Crystal & Space group & System & Functional & Cell volume per atom [Å^3/atom] & experiment \\
\hline
Ti₂CN & R-3m & - & DFT (PBEsol) & 9.6 & - \\
Ga₂Al₂GeO₈ & C2/m & -1.2% uniaxial strain along [001] & DFT (PBE) & 10.9 & - \\
indium gallium nitride (InGa₂N₃) & I-4m2 & +2% biaxial strain in the (001) plane & CHGNet 0.3.0 (machine-learned potential) & 13.1 & - \\
WC-type WN & - & - & DFT (PBE) & 10.4 & volume = 10.23 Å³/atom (diffraction) \\